| formula | space group | system | theory | remark | result | experiment |
|---|---|---|---|---|---|---|
| As1 Cd1 Pt5 | P4/mmm | point defect Pb_{As}, sublattice concentration 1/4 | WC | - | density of states within about 0.4 eV of the Fermi level 0.502 states/eV per atom | - |
| Bi2 C1 Ca3 Ti1 | P-6m2 | - | DFT (PBE) | - | density of states within about 0.4 eV of the Fermi level 0.701 states/eV per atom | - |
| Cu3 Sn1 | P63/mmc | point defect In_{Sn}, sublattice concentration 1/6 | DFT (PBEsol) | - | density of states within about 0.4 eV of the Fermi level 0.281 states/eV per atom | - |
| Fe2AlB2 | Cmmm | neutral Al vacancy, 25-atom cell | rSCAN | - | density of states within about 0.4 eV of the Fermi level 0.405 states/eV per atom; spin polarisation near the Fermi level -5.33 %; net spin moment of the cell 13.89 μB; largest spin moment on one atom 1.555 μB | - |
| Cu1 In2 | Fm-3m | point defect Cu_{In}^{0}, supercell of 24 atoms | PBEsol+D3(BJ) | - | density of states within about 0.4 eV of the Fermi level 0.348 states/eV per atom | - |
| Ru | Fm-3m | - | SCAN | - | density of states within about 0.4 eV of the Fermi level 0.982 states/eV per atom; Drude plasma energy (mean over directions) 11.00 eV; resistivity times mean free path, ρλ (mean over directions) 3.494 10⁻¹⁶ Ω m² | Ru (P63/mmc): product of resistivity and mean free path 5.06 10⁻¹⁶ Ω m² (film, by Fuchs' model, Fuchs-Sondheimer fit of resistivity against thickness) |
| Ge3 Si1 Ti2 V2 | Fmm2 | - | DFT (PBE) | - | density of states within about 0.4 eV of the Fermi level 0.685 states/eV per atom | - |
| Hf1 N2 Zr1 | P-6m2 | point defect V_{Hf}^{0}, supercell of 36 atoms | optB88-vdW | - | density of states within about 0.4 eV of the Fermi level 0.274 states/eV per atom | - |
| rock-salt HfN | Fm-3m | Ta substituting for Hf, 1 in 16 | DFT-LDA | doubtful | density of states within about 0.4 eV of the Fermi level 0.278 states/eV per atom | - |
| B5N3As2 | R3m | neutral N vacancy (site 3 of 3), 40-atom cell | DFT (PBEsol) | - | density of states within about 0.4 eV of the Fermi level 0.059 states/eV per atom | - |
| TiW | Cmmm | Hf substituting for Ti, 12.5% Hf | DFT (PBEsol) | - | density of states within about 0.4 eV of the Fermi level 1.174 states/eV per atom | - |
| NiAs-type NiBi | - | point defect Sb_{Bi}, doped with 25% antimony | DFT (PBE) | - | density of states within about 0.4 eV of the Fermi level 0.651 states/eV per atom | - |
| Co2 Ge1 Mn1 | Fm-3m | point defect Ni_{Co}, doped with 12.5% nickel | DFT (PBE) | - | density of states within about 0.4 eV of the Fermi level 0.448 states/eV per atom; net spin moment of the cell 20.49 μB; largest spin moment on one atom 3.156 μB | - |
| CsMn2P2 | I4/mmm | Cu substituting for Mn, 25% Cu | DFT (PBE) | doubtful | density of states within about 0.4 eV of the Fermi level 0.583 states/eV per atom; spin polarisation near the Fermi level -14.85 %; net spin moment of the cell 2.402 μB; largest spin moment on one atom 2.210 μB | - |
| Co3 Ge1 S2 Sn1 | R-3m | point defect Sb_{Ge}, sublattice concentration 1/4 | DFT (PBEsol) | doubtful: the average over energy may be far from the value at the Fermi level itself, and can even change the other way | density of states within about 0.4 eV of the Fermi level 0.607 states/eV per atom | - |
| In3NPSb | P3m1 | neutral P-on-Sb antisite, 24-atom cell | SCAN | - | density of states within about 0.4 eV of the Fermi level 0.172 states/eV per atom | - |
| C1 Ca2 P2 Sc2 | P-6m2 | point defect Ge_{P}, doped with 12.5% germanium | DFT (PBEsol) | - | density of states within about 0.4 eV of the Fermi level 0.355 states/eV per atom | - |
| Ti6Ni16Ge7 | Fm-3m | neutral Ge vacancy (site 2 of 2), 29-atom cell | DFT (PBEsol) | - | density of states within about 0.4 eV of the Fermi level 0.742 states/eV per atom | - |
| Co2 Ni1 Si6 | C2/m | - | DFT (PBEsol) | - | density of states within about 0.4 eV of the Fermi level 0.234 states/eV per atom | - |
| Al6 Ti1 W1 | P4/mmm | point defect V_{Ti}^{0}, supercell of 32 atoms | DFT (PBE) | - | density of states within about 0.4 eV of the Fermi level 0.404 states/eV per atom | - |
| Hf1 Se2 Te2 Ti1 | - | 2D sheet | DFT (PBE) | - | density of states within about 0.4 eV of the Fermi level 0.326 states/eV per atom; energy of mixing from HfTiSe4 and HfTiTe4 as such sheets 15.84 meV/atom | - |
| Fe3 La4 Mn1 Si4 | I-42m | - | DFT (PBEsol) | - | density of states within about 0.4 eV of the Fermi level 0.918 states/eV per atom; spin polarisation near the Fermi level -22.70 %; largest spin moment on one atom 1.430 μB; energy of mixing from LaFeSi and LaMnSi in the P4/nmm structure 7.255 meV/atom | - |
| As1 Ga6 N5 | P3m1 | point defect V_{N}^{0} (site 4 of 5), supercell of 36 atoms | vdW-DF-C09 | - | density of states within about 0.4 eV of the Fermi level 0.171 states/eV per atom | - |
| C1 Sn1 | P3m1 | - | PW91 | - | density of states within about 0.4 eV of the Fermi level 0.111 states/eV per atom | - |
| C8 Mo1 Si7 | R3m | - | DFT (PBE) | - | density of states within about 0.4 eV of the Fermi level 0.144 states/eV per atom | - |
| Ir1 S2 | Pa-3 | point defect Ru_{Ir}, sublattice concentration 1/8 | DFT (PBEsol) | doubtful | density of states within about 0.4 eV of the Fermi level 0.628 states/eV per atom | - |
| InAlAsSb | R3m | Se substituting for As, 1 in 7 | PBE+D3 | doubtful | density of states within about 0.4 eV of the Fermi level 0.137 states/eV per atom | - |
| In1 Li2 Mg1 | I4/mmm | - | DFT (PBEsol) | - | density of states within about 0.4 eV of the Fermi level 0.304 states/eV per atom | - |
| purple gold (AuAl2) | - | - | r2SCAN meta-GGA | - | density of states within about 0.4 eV of the Fermi level 0.289 states/eV per atom | - |
| orthorhombic CrB | - | - | revTPSS | - | density of states within about 0.4 eV of the Fermi level 0.673 states/eV per atom | - |
| As1 Cu1 Si1 Zr1 | P4/nmm | point defect Ni_{Si}, doped with 25% nickel | DFT (PBEsol) | - | density of states within about 0.4 eV of the Fermi level 0.345 states/eV per atom | - |
| Ni1 Si1 V1 | F-43m | point defect Ni_{i}^{0}, supercell of 24 atoms | DFT (PBE) | doubtful | density of states within about 0.4 eV of the Fermi level 0.957 states/eV per atom; spin polarisation near the Fermi level 59.75 % | - |